{"compound": "tetragonal LaGe2TaO8", "space_group": "I-4m2, No. 119", "method": "PBEsol", "mean electron mass [electron masses]": 0.42}
{"compound": "hexagonal LaCrGe3", "space_group": "P63/mmc, No. 194", "method": "LDA", "density of states within about 0.4 eV of the Fermi level [states/eV per atom]": 0.413, "spin polarisation near the Fermi level [%]": -2.52, "largest spin moment on one atom [μB]": 1.812, "expt.": "ordered moment 1.22 μB (hexagonal BaNiO3-type, for Cr, neutron diffraction)"}
{"compound": "triclinic RuOs3GeSn3", "space_group": "P1, No. 1", "method": "AM05", "volume [Å³ per atom]": 16}
{"compound": "cubic K2TeCl6 (potassium hexachlorotellurate)", "space_group": "Fm-3m, No. 225", "method": "PET-OMAD-S+D3(BJ) (machine-learned potential)", "volume [Å³ per atom]": 27, "expt.": "volume 28.96 Å³/atom (diffraction)"}
{"compound": "orthorhombic Ca3SnSe4", "space_group": "Pmmm, No. 47", "system": "neutral Sn_Se (site 3 of 3), 32-site supercell", "method": "r²SCAN+D3(BJ)", "remark": "doubtful: the moment doesn't fit the electron count, so bands are partly filled on this k-mesh", "net spin moment of the cell [μB]": 1.333, "largest spin moment on one atom [μB]": 0.381}
{"compound": "Pb2Sn4S3Se3", "space_group": "Pm", "system": "Sb substituting for Sn (site 2 of 4), 25% Sb", "method": "PBE", "lattice constant a [Å]": 7.252, "lattice constant b [Å]": 4.247, "lattice constant c [Å]": 10.61, "mean distance from the doped site to its 6 nearest neighbours [Å]": 2.943, "change in volume per atom [%]": -0.602}
{"compound": "orthorhombic barium titanate", "system": "Cl_O (next to 2 Ti), 8.33% Cl doping", "method": "PBE0", "calculated widest gap near the Fermi level [eV]": 3.071, "calculated gap between filled and empty levels [eV]": 0.000, "expt.": "BaTiO3 (perovskite): band gap 3.2 eV (approximate, undoped)"}
{"compound": "GaAs (gallium arsenide)", "system": "(110) facet, thickness t = 8.2 Å", "method": "PBE", "electron affinity [eV]": 3.9, "expt.": "electron affinity 4.07 eV (single crystal, (110) face, photoelectric threshold minus gap)"}
{"compound": "trigonal ordered MoS0.5Se1.5", "space_group": "P3m1, No. 156", "system": "Sb_Se (site 1 of 3), 1 out of 12", "method": "HSE06", "remark": "doubtful", "net spin moment of the cell [μB]": 0.499, "largest spin moment on one atom [μB]": 0.085}
{"compound": "monoclinic ZrGeO4 (zirconium germanate)", "space_group": "C2/m, No. 12", "system": "(100) facet, thickness t = 5.6 Å", "method": "PET-OMat-S+D3(BJ) (machine-learned potential)", "surface energy [J/m²]": 0.8}
{"compound": "monoclinic ordered In0.5Al1.5O3", "space_group": "Cm, No. 8", "system": "N_O (site 4 of 6), 5.56% N doping", "method": "WC", "net spin moment of the cell [μB]": 1, "largest spin moment on one atom [μB]": 0.510}
{"compound": "Cu3Se2", "space_group": "Cm", "system": "In substituting for Cu (7-fold site), 1 in 18", "method": "PBEsol+D3", "density of states within about 0.4 eV of the Fermi level [states/eV per atom]": 0.499}
{"compound": "orthorhombic Ti2N2O", "space_group": "Cmc21, No. 36", "method": "PBEsol+U", "remark": "doubtful", "hole mass (harmonic mean over directions) [m_e]": 2.062}
{"compound": "tetragonal ordered W0.5Mo0.5O3", "space_group": "P4/nmm, No. 129", "system": "neutral V_O (next to 1 Mo), 32-atom cell, μi = μi(pure element)", "method": "PBEsol", "defect formation energy [eV]": 2.3}
{"compound": "hexagonal Sc6GaTe2", "space_group": "P-62m, No. 189", "method": "PBEsol", "volume [Å³ per atom]": 22}
{"compound": "orthorhombic GeCSi4", "space_group": "C2221, No. 20", "method": "r2SCAN", "volume [Å³ per atom]": 16}
{"compound": "rhombohedral NaCrSe2", "space_group": "R-3m, No. 166", "system": "(11-20) facet, thickness t = 7.6 Å", "method": "LDA", "work function [eV]": 4.3}
{"compound": "calcium carbide-I", "system": "(110) facet, thickness t = 10.8 Å", "method": "LAK", "calculated band gap [eV]": 2.0}
{"compound": "Pd3B", "space_group": "Pnma", "system": "(001) surface, 4.8 Å film", "method": "r²SCAN+rVV10", "density of states within about 0.2 eV of the Fermi level [states/eV per atom]": 0.342}
{"compound": "monoclinic YInSc5N7", "space_group": "Cm, No. 8", "method": "BLYP", "remark": "doubtful: it includes the strain energy of another functional's geometry", "energy of mixing from Y2Sc5N7 and In2Sc5N7 in the C2/m structure [meV/atom]": 1.060}
{"compound": "Hg3Li", "space_group": "P63/mmc", "method": "PBE", "lattice constant a [Å]": 6.589, "lattice constant c [Å]": 4.795, "density [g/cm³]": 11.21, "mean distance to the nearest neighbour [Å]": 3.021, "shortest distance between two atoms [Å]": 3.021, "expt.": "a = 6.24, c = 4.79 Å (Ni3Sn type)"}
{"compound": "monoclinic ordered Sb2S0.5SeTe1.5", "space_group": "Cm, No. 8", "method": "PBE+D3(BJ)", "remark": "without LO-TO splitting", "top optical phonon [cm⁻¹]": 212}
{"compound": "monoclinic WGeSn", "space_group": "C2/m, No. 12", "system": "(100) facet, thickness t = 13.0 Å", "method": "PBEsol", "mean distance to the nearest neighbour [Å]": 2.727, "distance between the film's outermost nuclei [Å]": 12.20, "shortest distance between two atoms [Å]": 2.619}
{"compound": "hexagonal Ti2Nb3N5", "space_group": "P-6m2, No. 187", "method": "PET-MAD-S 1.6 (machine-learned potential)", "elastic constant C44 [GPa]": 153.6, "Poisson's ratio (Hill average)": 0.196}
{"compound": "Ga3TeS2", "system": "isolated sheet", "method": "PBEsol", "calculated band gap [eV]": 1.6}
{"compound": "LaAlO3", "space_group": "I4/mcm", "system": "(100) surface, 5.4 Å film", "method": "PBE", "ionization potential [eV]": 5.6}
{"compound": "trigonal Ti2HfCN2", "space_group": "P3m1, No. 156", "method": "vdW-DF2", "density of states within about 0.4 eV of the Fermi level [states/eV per atom]": 0.375}
{"compound": "monoclinic ordered Hf0.5Ti0.5S3", "space_group": "Pm, No. 6", "system": "isolated sheet, 1-layer slab", "method": "PBE+D3(BJ)", "remark": "doubtful", "ionization potential [eV]": 5.8}
{"compound": "tetragonal ordered Sn0.75Ge0.25", "space_group": "P-4m2, No. 115", "system": "neutral Sn_Ge, Ge-rich chemical potentials, 32 atoms per supercell, biaxial ε∥ = -1.6% in (001)", "method": "PET-MAD-S 1.6 (machine-learned potential)", "defect formation energy [eV]": -0.1}
{"compound": "rhombohedral ordered Hg0.5Cd0.5Se0.5Te0.5", "space_group": "R3m, No. 160", "system": "neutral V_Te, 28-site supercell", "method": "PBE", "mean outward shift of the defect site's first shell of neighbours [Å]": -0.430, "largest shift of a host atom [Å]": 0.830}
{"compound": "monoclinic InGaAlP3", "space_group": "Cm, No. 8", "system": "(010) facet, thickness t = 5.9 Å", "method": "PBEsol", "surface energy [J/m²]": 0.9}
{"compound": "tetragonal VNbO4", "space_group": "P-421m, No. 113", "system": "(100) facet, thickness t = 9.4 Å", "method": "PBE", "surface energy [J/m²]": 0.8}